DFT results

Crystal; Space group; experiment; Functional; Volume [Å³ per atom]
C26H10F2N4S2; P-1, no. 2; volume 11.63 Å³/atom (298 K, diffraction); r²SCAN+rVV10; 11